First-principles data

According to r2SCAN, TiMo3 (#71) has a cell length a of 4.442 Å, a unit-cell parameter b of 4.450 Å, a c-axis length of 6.293 Å, a crystal density of 8.963 g/cm³, an avg. NN distance r_NN of 2.721 Å and an average nearest-neighbor distance around Ti (CN = 8) of 2.723 Å.

As measured, CdS (F-43m) has a = 5.825 Å (cubic, 300 K) and a density of 4.82 g/cm³ (cubic). According to r2SCAN, zinc-blende CdS (#216) has a cell length a of 5.888 Å, a crystal density of 4.702 g/cm³, an avg. NN distance r_NN of 2.549 Å and an average nearest-neighbor distance around S (CN = 4) of 2.549 Å.

Experimentally, Ge3N4 (Fd-3m) has a = 8.213 Å (γ, spinel) and a density of 6.57 g/cm³ (γ, spinel). At the r2SCAN level, gamma-Ge3N4 shows a cell length a of 8.215 Å, a crystal density of 6.563 g/cm³, an avg. NN distance r_NN of 1.921 Å, a shortest Ge–neighbor distance in the first coordination shell of 1.894 Å and a maximum distance from Ge to its first-shell neighbors of 1.990 Å.

According to r2SCAN, Ca2PdPtGa4Sn2 (Amm2) (remark: doubtful: the k-mesh, or the interpolation on it, may be too coarse) has a cell length a of 5.983 Å and a unit-cell parameter b of 6.004 Å.

Measurements on unstrained GeTe (R3m) find a density of 6.14 g/cm³. Measurements on unstrained GeTe (rhombohedral, R3m) find a = 4.17, c = 10.71 Å. At the HSE06 level, α-GeTe (R3m) (-0.5% uniaxial strain along [1-100]) shows a cell length a of 4.165 Å, a c-axis length of 10.96 Å, a crystal density of 6.038 g/cm³, an avg. NN distance r_NN of 2.806 Å, a shortest Te–neighbor distance in the first coordination shell of 2.806 Å and a maximum distance from Te to its first-shell neighbors of 3.267 Å.

At the r2SCAN level, In2GaAsSb2 (P-4m2) shows a cell length a of 4.432 Å, a c-axis length of 18.83 Å, a crystal density of 5.548 g/cm³, an avg. NN distance r_NN of 2.683 Å, a shortest Ga–neighbor distance in the first coordination shell of 2.671 Å and a maximum distance from Ga to its first-shell neighbors of 2.679 Å.

According to r2SCAN, In4NAs3 (#38) has a cell length a of 4.108 Å, a unit-cell parameter b of 8.279 Å, a c-axis length of 11.68 Å, a crystal density of 5.836 g/cm³ and an avg. NN distance r_NN of 2.413 Å.

At the HSE06 level, SnHfF6 (#225) shows a cell length a of 8.810 Å, a crystal density of 3.994 g/cm³ and an avg. NN distance r_NN of 2.046 Å.

At the r2SCAN+D3(BJ) level, N2O (#62) (remark: doubtful) shows a cell length a of 5.950 Å, a unit-cell parameter b of 5.568 Å and a c-axis length of 5.472 Å.

At the r2SCAN level, BaPtZnIn (R3m) shows a cell length a of 4.507 Å, a c-axis length of 18.19 Å, a crystal density of 7.982 g/cm³, an avg. NN distance r_NN of 2.883 Å, a shortest Pt–neighbor distance in the first coordination shell of 2.602 Å and a maximum distance from Pt to its first-shell neighbors of 2.823 Å.

According to r2SCAN, Mg5SeTe4 (#119) (-3% biaxial strain in the (001) plane) has a cell length a of 4.375 Å, a c-axis length of 32.86 Å, a crystal density of 3.753 g/cm³, an avg. NN distance r_NN of 2.721 Å, a shortest Te–neighbor distance in the first coordination shell of 2.767 Å and a maximum distance from Te to its first-shell neighbors of 2.772 Å.

Measurements on unstrained AlB2 (AlB2 type, P6/mmm) find a = 3.01, c = 3.26 Å. Measurements on unstrained AlB2 (hexagonal, P6/mmm) find a density of 3.19 g/cm³ (X-ray). According to r2SCAN, AlB2 (#191) (+1% uniaxial strain along [0001]) has a cell length a of 2.994 Å, a c-axis length of 3.294 Å, a crystal density of 3.156 g/cm³, an avg. NN distance r_NN of 1.948 Å, a shortest B–neighbor distance in the first coordination shell of 1.729 Å and a maximum distance from B to its first-shell neighbors of 1.729 Å.

At the HSE06 level, Cd5STe4 (#160) (+1.6% uniaxial strain along [1-100]) shows a cell length a of 4.594 Å, a c-axis length of 55.53 Å, a crystal density of 5.485 g/cm³, an avg. NN distance r_NN of 2.753 Å, a shortest Cd–neighbor distance in the first coordination shell of 2.549 Å and a maximum distance from Cd to its first-shell neighbors of 2.838 Å.

According to r2SCAN+D3(BJ), SeICl (P1) has a cell length a of 5.658 Å, a unit-cell parameter b of 6.065 Å, a c-axis length of 6.511 Å, a crystal density of 3.651 g/cm³, an avg. NN distance r_NN of 2.461 Å and a mean nearest-neighbour distance of Cl of 2.495 Å.

When BeO (P63mc) is measured, a = 2.7 Å (hP4) and the density is 3 g/cm³ (fiber). At the r2SCAN level, wurtzite BeO (#186) shows a cell length a of 2.694 Å, a c-axis length of 4.376 Å, a crystal density of 3.019 g/cm³, an avg. NN distance r_NN of 1.645 Å, a shortest O–neighbor distance in the first coordination shell of 1.645 Å and a maximum distance from O to its first-shell neighbors of 1.653 Å.

At the r2SCAN level, CdMg4S4Se (#119) (-4.5% biaxial strain in the (110) plane) shows a cell length a of 4.111 Å, a c-axis length of 27.42 Å, a crystal density of 3.003 g/cm³, an avg. NN distance r_NN of 2.453 Å, a shortest S–neighbor distance in the first coordination shell of 2.429 Å and a maximum distance from S to its first-shell neighbors of 2.519 Å.

According to r2SCAN, Sc2O2S (#164) (-1.5% uniaxial strain along [0001]) has a cell length a of 3.556 Å, a c-axis length of 6.174 Å, a crystal density of 3.782 g/cm³, an avg. NN distance r_NN of 2.235 Å, a shortest Sc–neighbor distance in the first coordination shell of 2.118 Å and a maximum distance from Sc to its first-shell neighbors of 2.126 Å.

According to r2SCAN+D3(BJ), Sb4Se4I3Cl (#8) has a cell length a of 26.76 Å, a unit-cell parameter b of 4.091 Å, a c-axis length of 7.058 Å, a crystal density of 5.259 g/cm³, an avg. NN distance r_NN of 2.876 Å and a conventional-cell β of 94.99 °.

When AlOCl (Pmmn) is measured, a = 3.61, b = 3.62, c = 7.67 Å (diffraction, on the paper's own axes) and the density is 2.6 g/cm³ (powder, X-ray density, X-ray diffraction). At the r2SCAN+D3(BJ) level, AlOCl (#59) shows a cell length a of 3.139 Å, a unit-cell parameter b of 3.611 Å, a c-axis length of 7.793 Å, a crystal density of 2.949 g/cm³, an avg. NN distance r_NN of 2.002 Å and an average nearest-neighbor distance around Al (CN = 6) of 2.043 Å.

According to r2SCAN, Sc2HfCu (#123) has a cell length a of 3.165 Å, a c-axis length of 8.022 Å, a crystal density of 6.861 g/cm³ and an avg. NN distance r_NN of 2.902 Å.

According to r2SCAN, Sc6Bi2SbS3 (C2/m) (+0.8% uniaxial strain along [010]) has a cell length a of 6.740 Å, a unit-cell parameter b of 11.78 Å, a c-axis length of 6.968 Å, a crystal density of 5.746 g/cm³, an avg. NN distance r_NN of 2.719 Å and a shortest Sb–neighbor distance in the first coordination shell of 2.911 Å.

Measurements on unstrained CdTe (wurtzite, P63mc) find a = 4.57, c = 7.47 Å (298 K) and a density of 5.9 g/cm³ (300 K). According to HSE06, wurtzite CdTe (#186) (+0.5% uniaxial strain along [0001]) has a cell length a of 4.630 Å, a c-axis length of 7.636 Å, a crystal density of 5.622 g/cm³, an avg. NN distance r_NN of 2.843 Å, a shortest Te–neighbor distance in the first coordination shell of 2.843 Å and a maximum distance from Te to its first-shell neighbors of 2.851 Å.

Experimentally, Ta3AlC2 (P63/mmc) has a = 3.09, c = 19.16 Å and a density of 12.2 g/cm³ (theoretical density from lattice parameters). At the r2SCAN level, Ta3AlC2 MAX phase shows a cell length a of 3.087 Å, a c-axis length of 19.20 Å, a crystal density of 12.45 g/cm³, an avg. NN distance r_NN of 2.301 Å, a shortest C–neighbor distance in the first coordination shell of 2.187 Å and a maximum distance from C to its first-shell neighbors of 2.212 Å.

At the r2SCAN level, GeSi2 (P-3m1) (+1.5% biaxial strain in the (0001) plane) shows a cell length a of 3.954 Å, a c-axis length of 9.483 Å, a crystal density of 3.331 g/cm³, an avg. NN distance r_NN of 2.384 Å, a shortest Ge–neighbor distance in the first coordination shell of 2.409 Å and a maximum distance from Ge to its first-shell neighbors of 2.416 Å.

In experiments on CS14 (R-3m) at ambient pressure, a = 10.668, c = 11.551 Å (diffraction). At the HSE06+D3 level, CS14 (#166) (at 3 GPa) shows a cell length a of 10.26 Å, a c-axis length of 10.95 Å, a crystal density of 2.299 g/cm³, an avg. NN distance r_NN of 1.931 Å, a shortest S–neighbor distance in the first coordination shell of 1.540 Å and a maximum distance from S to its first-shell neighbors of 2.028 Å.

At the r2SCAN+rVV10 level, W3MoSe2Te6 (#156) (-1.2% uniaxial strain along [1-100]) shows a cell length a of 3.445 Å, a c-axis length of 28.00 Å, a crystal density of 9.003 g/cm³, an avg. NN distance r_NN of 2.667 Å, a shortest W–neighbor distance in the first coordination shell of 2.559 Å and a maximum distance from W to its first-shell neighbors of 2.712 Å.

At the r2SCAN level, Ga2AlP2As (#119) (at 1 GPa) shows a cell length a of 3.899 Å, a c-axis length of 16.48 Å, a crystal density of 4.020 g/cm³, an avg. NN distance r_NN of 2.376 Å, a shortest As–neighbor distance in the first coordination shell of 2.422 Å and a maximum distance from As to its first-shell neighbors of 2.422 Å.

At the r2SCAN level, NiAuIn4 (#123) shows a cell length a of 4.430 Å, a c-axis length of 6.568 Å, a crystal density of 9.209 g/cm³ and an avg. NN distance r_NN of 2.706 Å.

At the r2SCAN level, NbW4Mo (#2) shows a cell length a of 4.503 Å, a unit-cell parameter b of 5.281 Å, a c-axis length of 5.282 Å, a crystal density of 15.84 g/cm³, an avg. NN distance r_NN of 2.748 Å and an average nearest-neighbor distance around Nb (CN = 8) of 2.765 Å.

When CuBiS2 (Pnma) is measured, a = 6.134, b = 3.911, c = 14.548 Å (diffraction, on the paper's own axes). When unstrained CuBiS2 (emplectite, Pnma) is measured, the density is 6.38 g/cm³ (298 K, specific gravity). At the r2SCAN level, emplectite (CuBiS2) (-2.4% uniaxial strain along [001]) shows a cell length a of 6.263 Å, a unit-cell parameter b of 3.952 Å, a c-axis length of 14.11 Å, a crystal density of 6.402 g/cm³, an avg. NN distance r_NN of 2.366 Å and a shortest Bi–neighbor distance in the first coordination shell of 2.570 Å.

According to r2SCAN+D3(BJ), SrOBr (#12) has a cell length a of 6.599 Å, a unit-cell parameter b of 4.857 Å, a c-axis length of 9.159 Å, a crystal density of 4.163 g/cm³, an avg. NN distance r_NN of 2.337 Å and a conventional-cell β of 93.97 °.

Experiment gives MgO (magnesia, Fm-3m) a density of 3.58 g/cm³. At the r2SCAN level, B4 MgO shows a cell length a of 3.284 Å, a c-axis length of 5.025 Å, a crystal density of 2.852 g/cm³, an avg. NN distance r_NN of 1.968 Å and an average nearest-neighbor distance around O (CN = 4) of 1.972 Å.